BaSe2 (I4/mcm) by r2SCAN meta-GGA -> theoretical density 5.148 g cm⁻³, average distance from each atom to its closest neighbor 2.731 angstrom, a-axis lattice constant 6.675 angstrom, cell parameter along the c axis 8.550 angstrom, average distance from the Ba site to its 8 nearest neighbors 3.389 angstrom [measured: BaSe2 (ThC2 type, C2/c): density = 4.94 g/cm³ (X-ray diffraction)]
rhombohedral Sr₂SbCl (R3̄m) by HSE06 hybrid DFT -> theoretical density 3.918 g cm⁻³, average distance from each atom to its closest neighbor 3.255 angstrom, a-axis lattice constant 4.763 angstrom, cell parameter along the c axis 21.52 angstrom, average distance from the Sb site to its 6 nearest neighbors 3.227 angstrom
Cs2TiI6 (Fm-3m) by HSE06 hybrid DFT -> theoretical density 4.415 g cm⁻³, average distance from each atom to its closest neighbor 3.061 angstrom, a-axis lattice constant 11.74 angstrom, average distance from the Ti site to its 6 nearest neighbors 2.749 angstrom [measured: a = 11.5 Å]
rhombohedral Al₇AsSb₆ (R3m) by r2SCAN meta-GGA -> theoretical density 4.138 g cm⁻³, average distance from each atom to its closest neighbor 2.625 angstrom, a-axis lattice constant 4.319 angstrom, cell parameter along the c axis 74.09 angstrom, average distance from the Al site to its 4 nearest neighbors 2.646 angstrom
rhombohedral CdSiN₂ (R3̄m) by r2SCAN meta-GGA -> theoretical density 4.526 g cm⁻³, average distance from each atom to its closest neighbor 1.794 angstrom, a-axis lattice constant 3.585 angstrom, cell parameter along the c axis 16.67 angstrom, average distance from the Si site to its 2 nearest neighbors 1.598 angstrom
rhombohedral Zn₅SSe₂Te₂ (R3m) by DFT (PBEsol) -> theoretical density 5.370 g cm⁻³, average distance from each atom to its closest neighbor 2.443 angstrom, a-axis lattice constant 4.072 angstrom, cell parameter along the c axis 49.87 angstrom, average distance from the Zn site to its 4 nearest neighbors 2.497 angstrom
Zr4WCr (P4/mmm) by r2SCAN meta-GGA -> theoretical density 8.175 g cm⁻³, average distance from each atom to its closest neighbor 2.896 angstrom, a-axis lattice constant 3.395 angstrom, cell parameter along the c axis 10.58 angstrom, average distance from the Zr site to its 14 nearest neighbors 3.194 angstrom
α-AuTi₃ by r2SCAN meta-GGA -> theoretical density 8.490 g cm⁻³, average distance from each atom to its closest neighbor 2.866 angstrom, a-axis lattice constant 4.054 angstrom, average distance from the Ti site to its 12 nearest neighbors 2.866 angstrom [measured: a = 4.147 Å (diffraction)]
cubic LiAuTe (F4̄3m) by DFT (PBEsol) -> theoretical density 8.383 g cm⁻³, average distance from each atom to its closest neighbor 2.773 angstrom, a-axis lattice constant 6.404 angstrom, average distance from the Li site to its 4 nearest neighbors 2.773 angstrom
tetragonal ScSb₂ (I4/mcm) by r2SCAN meta-GGA -> theoretical density 6.379 g cm⁻³, average distance from each atom to its closest neighbor 2.909 angstrom, a-axis lattice constant 6.788 angstrom, cell parameter along the c axis 6.518 angstrom, average distance from the Sc site to its 10 nearest neighbors 3.102 angstrom
rhombohedral Cr₃N₂ (R3̄m) by r2SCAN meta-GGA -> theoretical density 6.219 g cm⁻³, average distance from each atom to its closest neighbor 2.010 angstrom, a-axis lattice constant 2.859 angstrom, cell parameter along the c axis 20.82 angstrom, average Cr-site bond length (first coordination sphere) 2.033 angstrom
cubic InGeSb (P2₁3) by r2SCAN meta-GGA -> theoretical density 6.308 g cm⁻³, average distance from each atom to its closest neighbor 2.707 angstrom, a-axis lattice constant 6.880 angstrom, average distance from the In site to its 6 nearest neighbors 2.893 angstrom
orthorhombic CsHO (Cmc2₁) by r2SCAN meta-GGA -> theoretical density 4.472 g cm⁻³, average distance from each atom to its closest neighbor 1.643 angstrom, a-axis lattice constant 4.335 angstrom, b lattice parameter 11.43 angstrom, cell parameter along the c axis 4.492 angstrom, average distance from the Cs site to its 11 nearest neighbors 3.141 angstrom
monoclinic Al₅P₂SbAs₂ (C2) by r2SCAN meta-GGA -> theoretical density 3.376 g cm⁻³, average distance from each atom to its closest neighbor 2.423 angstrom, a-axis lattice constant 12.71 angstrom, b lattice parameter 5.695 angstrom, cell parameter along the c axis 8.988 angstrom, ∠(a, c) of the conventional cell 134.9 °
La2Zn2AsP (C2/m) by r2SCAN meta-GGA -> theoretical density 6.556 g cm⁻³, average distance from each atom to its closest neighbor 2.644 angstrom, a-axis lattice constant 18.99 angstrom, b lattice parameter 4.136 angstrom, cell parameter along the c axis 7.164 angstrom, ∠(a, c) of the conventional cell 112.1 °
tetragonal Cd₃Zr (P4/mmm) by r2SCAN meta-GGA -> theoretical density 8.438 g cm⁻³, average distance from each atom to its closest neighbor 3.048 angstrom, a-axis lattice constant 3.184 angstrom, cell parameter along the c axis 8.319 angstrom, average distance from the Cd site to its 12 nearest neighbors 3.097 angstrom [measured: a = 4.415, c = 4.307 Å (diffraction)]